DFT results

crystal, symmetry, system, method, remark, highest Γ-point phonon frequency [cm-1], observed
MoTaC2, P-3m1, in the unit cell of TaNbC2, PET-OMAD-S (machine-learned potential), without LO-TO splitting, 639, -
Y2ScAlN4, R-3m, -, PET-OMat-S (machine-learned potential), without LO-TO splitting, 624, -
AlBaGeH, P3m1, pressure: 8 GPa, PET-MAD-S 1.6 (machine-learned potential), without LO-TO splitting, 1375, "AlBaGeH (P3m1) at ambient pressure: highest zone-centre phonon 1250 cm⁻¹ (powder, infrared and inelastic neutron scattering)"
SnGeO4, I41/a, -, GGA-PBEsol, without LO-TO splitting, 766, -
cubic BAs, -, [111] axis strained uniaxially by +3.6%, GFN1-xTB (tight binding), without LO-TO splitting, 692, "unstrained BAs (zinc blende, F-43m): highest zone-centre phonon 698 cm⁻¹ (single crystal, 294 K, Raman spectroscopy)"
CoVSi, F-43m, -, PET-OMAD-S (machine-learned potential), without LO-TO splitting, 366, -
ZnBeS2, P3m1, -, PET-OMAD-S (machine-learned potential), without LO-TO splitting, 569, -
AgMo3, Pm-3n, -, PET-OMat-S (machine-learned potential), without LO-TO splitting, 226, -